First-principles data

r2SCAN+rVV10 predicts that tetragonal Pt$_{2}$BeI in P4/nmm has a total magnetic moment per atom of 0.0 Bohr magnetons per atom.

optB86b-vdW gives monoclinic Au$_{4}$P$_{2}$S$_{6}$ in C2/m a V/N of 25 Å³/atom.

r²SCAN predicts that monoclinic Gd$_{2}$Ni$_{5}$Cu$_{8}$Al$_{4}$ in C2/m has a shear modulus μ of 57 GPa and a modulus of elasticity in tension of 150 GPa.

GGA-PBE gives monoclinic hafnium(IV) nitride in P2/m a ρ of 8.78 g cm⁻³, an energy above the lowest-energy combination of other phases of 96 meV per atom and a cohesive energy of 7.25 eV per atom. In the lab, Hf3N4 (cubic (c-Hf3N4), I-43d) shows a density of 13.06 g/cm³.

r2SCAN+rVV10 gives NaBeAsO4 in R-3m a theoretical smallest direct gap of 4.35 eV.

r²SCAN gives rhombohedral Y$_{3}$Zn$_{3}$N$_{5}$ in R3m a V/N of 13 Å³/atom.

r²SCAN predicts that orthorhombic RaBiCuS$_{3}$ in Cmcm has a ρ of 6.59 g cm⁻³ and a cohesive energy of 3.80 eV per atom.

HSE gives CaPbF6 in Cmcm a formation energy of -2.8 eV per atom.

HSEsol predicts that hexagonal caesium cadmium bromide has a total magnetic moment per atom of 0.0 Bohr magnetons per atom.

r²SCAN predicts that Ca3La3Sb4 in Amm2 has a ρ of 5.25 g cm⁻³, a cohesive energy of 4.05 eV per atom and an electronic DOS g(E$_{F}$) of 0.499 per eV per atom.

GGA-PBEsol gives 3R-YCuO$_{2}$ a total magnetic moment per atom of 0.0 Bohr magnetons per atom.

GGA-PBE gives orthorhombic VSn$_{2}$ in Fddd a ρ of 7.78 g cm⁻³, an energy above the lowest-energy combination of other phases of -20 meV per atom, a cohesive energy of 3.96 eV per atom and an electronic DOS g(E$_{F}$) of 0.73 per eV per atom.

HSE gives tetragonal CaMgCoH$_{5}$ in P4/nmm a theoretical smallest direct gap of 1.94 eV.

r²SCAN predicts that monoclinic BaReO$_{3}$ in C2/m has a formation energy of -2.4 eV per atom.

r2SCAN+rVV10 gives orthorhombic CsBaBr$_{3}$ in Pnma a ρ of 4.32 g cm⁻³, an energy above the lowest-energy combination of other phases of 30 meV per atom and a cohesive energy of 3.82 eV per atom. Measurements on CsBaBr3 (phase not stated) find a density of 3.8 g/cm³ (single crystal, Eu-doped).

r²SCAN predicts that hexagonal YNb$_{2}$Mo$_{2}$Fe$_{8}$ in P6/mmm has a ρ of 8.10 g cm⁻³, a cohesive energy of 5.02 eV per atom and an electronic DOS g(E$_{F}$) of 0.812 per eV per atom.

r2SCAN+U predicts that trigonal barium monoferrite in P-31m has a ρ of 4.68 g cm⁻³ and an energy above the lowest-energy combination of other phases of -23 meV per atom. Experimentally, BaFe2O4 (hexagonal, P63/mmc) has a density of 4.78 g/cm³ (298 K, X-ray).

GGA-PBE predicts that monoclinic Li$_{14}$Si$_{3}$B$_{3}$ in Pm has a formation energy of -0.2 eV per atom.

r2SCAN+rVV10 predicts that tetragonal Ni$_{2}$SiS$_{4}$ in P4/nmm has a V/N of 20 Å³/atom.

r2SCAN+U gives B-tantala a V/N of 12 Å³/atom. Experiment gives Ta2O5 (Pmmm) a volume of 12.73 Å³/atom (diffraction).

GGA-PBEsol predicts that tetragonal RbZn$_{2}$Sb$_{2}$ in I4/mmm has a total magnetic moment per atom of 0.0 Bohr magnetons per atom.

GGA-PBE gives hexagonal TmMgIn in P-62m a ρ of 6.84 g cm⁻³, an energy above the lowest-energy combination of other phases of -74 meV per atom and an electronic DOS g(E$_{F}$) of 0.16 per eV per atom.

r²SCAN gives orthorhombic Lu$_{13}$Ni$_{2}$Al$_{4}$ in Immm (no spin) a V/N of 25 Å³/atom.

PBE linear response, Monte Carlo gives hexagonal MnNiGe in P-62m (transition: Curie) a Curie temperature from linear response of 468 K.